Simulation summary

Calculations on PbSnSSe (Pmm2) with DFT (PBE) yield a lattice constant a of 4.256 Å, a b-axis lattice constant of 6.037 Å, a unit cell dimension c of 4.300 Å, a density of 6.566 g/cm3, an avg. NN distance rNN of 2.901 Å and a distance from tin to the closest atom in its first coordination shell of 2.894 Å.
With DFT (PBE), we obtain for K1 La1 Nb2 O6 (P4/mmm) a lattice constant a of 4.070 Å, a unit cell dimension c of 8.042 Å, a density of 5.730 g/cm3, an avg. NN distance rNN of 2.182 Å, a distance from oxygen to the closest atom in its first coordination shell of 2.001 Å and a maximum first-shell O–neighbour separation r_max of 2.042 Å.
With DFT (PBEsol), we obtain for rhombohedral BiAlO3 a lattice constant a of 5.374 Å, a unit cell dimension c of 13.30 Å, a density of 8.507 g/cm3, an avg. NN distance rNN of 1.974 Å, a distance from aluminum to the closest atom in its first coordination shell of 1.886 Å and a maximum first-shell Al–neighbour separation r_max of 1.971 Å. Measurements on it find a = 5.375, c = 13.391 Å (powder) and a density of 8.201 g/cm³ (perovskite, from unit-cell volume).
Calculations on B1 tantalum(IV) carbide with DFT (PBE) yield a lattice constant a of 4.479 Å, a density of 14.26 g/cm3 and an avg. NN distance rNN of 2.239 Å. Measurements on it find a = 4.451 Å (B1) and a density of 14.5 g/cm³ (fcc).
Calculations on cubic perovskite SrNbO3 with DFT (PBE) yield a lattice constant a of 4.062 Å, a density of 5.663 g/cm3, an avg. NN distance rNN of 2.199 Å, a distance from strontium to the closest atom in its first coordination shell of 2.872 Å and a maximum first-shell Sr–neighbour separation r_max of 2.872 Å. When it is measured, a = 4.023 Å (cubic perovskite).
With DFT (PBE), we obtain for Li2 O1 Se1 (P-6m2) a lattice constant a of 3.782 Å, a unit cell dimension c of 9.124 Å, a density of 3.198 g/cm3 and an avg. NN distance rNN of 2.232 Å.
With r2SCAN meta-GGA, we obtain for Mo3AlC2 MAX phase (+2.4% (0001) biaxial strain) a lattice constant a of 3.122 Å, a unit cell dimension c of 18.14 Å, a density of 7.348 g/cm3, an avg. NN distance rNN of 2.239 Å, a distance from molybdenum to the closest atom in its first coordination shell of 2.098 Å and a maximum first-shell Mo–neighbour separation r_max of 2.215 Å.
With DFT (PBE), we obtain for Nb3 O8 Ta1 (C2/m) (-2% uniaxial deformation along [100]) a lattice constant a of 9.738 Å, a b-axis lattice constant of 5.852 Å, a unit cell dimension c of 5.024 Å, a density of 6.817 g/cm3, an avg. NN distance rNN of 2.024 Å and a distance from oxygen to the closest atom in its first coordination shell of 2.014 Å.
Calculations on Ti3TaNi2Al6 (P2/m) with DFT (PBEsol) yield a lattice constant a of 7.220 Å, a b-axis lattice constant of 2.896 Å, a unit cell dimension c of 8.955 Å, a density of 5.727 g/cm3, an avg. NN distance rNN of 2.556 Å and an angle β between the conventional lattice vectors a and c of 110.8 degrees.
With DFT (PBEsol), we obtain for Fe2 Se1 Te1 (Pmmn) (-0.8% uniaxial deformation along [001]) a lattice constant a of 3.887 Å, a b-axis lattice constant of 4.940 Å, a unit cell dimension c of 6.619 Å, a density of 8.317 g/cm3, an avg. NN distance rNN of 2.474 Å and a distance from selenium to the closest atom in its first coordination shell of 2.433 Å.
With DFT (PBEsol), we obtain for La1 Na1 Ni4 Si2 (P-6m2) a lattice constant a of 3.971 Å, a unit cell dimension c of 9.943 Å, a density of 5.538 g/cm3 and an avg. NN distance rNN of 2.454 Å.
With PBE+U, we obtain for La3 Mn1 O6 (Cmc2_1) a lattice constant a of 9.562 Å, a b-axis lattice constant of 11.79 Å and a unit cell dimension c of 5.748 Å.
Calculations on Mo1 Se2 Te2 W1 (P-6m2) (+0.5% (0001) biaxial strain) with r2SCAN+D3(BJ) yield a lattice constant a of 3.433 Å, a unit cell dimension c of 13.53 Å, a density of 8.335 g/cm3, an avg. NN distance rNN of 2.631 Å, a distance from tungsten to the closest atom in its first coordination shell of 2.705 Å and a maximum first-shell W–neighbour separation r_max of 2.705 Å.
With PBE+D3(BJ), we obtain for NbSSe (R3m) (-1.6% biaxial strain in the (0001) plane) a lattice constant a of 3.306 Å, a unit cell dimension c of 18.19 Å, a density of 5.902 g/cm3, an avg. NN distance rNN of 2.494 Å, a distance from sulfur to the closest atom in its first coordination shell of 2.445 Å and a maximum first-shell S–neighbour separation r_max of 2.445 Å.
Calculations on magnesium monosulfide (P6_3mc) with DFT (PBE) yield a lattice constant a of 4.036 Å, a unit cell dimension c of 13.07 Å, a density of 2.030 g/cm3 and an avg. NN distance rNN of 2.463 Å. In experiments on MgS (NaCl type, Fm-3m), the density is 2.66 g/cm³.
With DFT (PBEsol), we obtain for Nb1 O8 Ti3 (C2/m) a lattice constant a of 9.314 Å, a b-axis lattice constant of 5.925 Å, a unit cell dimension c of 4.657 Å, a density of 4.711 g/cm3, an avg. NN distance rNN of 1.966 Å and an angle β between the conventional lattice vectors a and c of 90.45 degrees.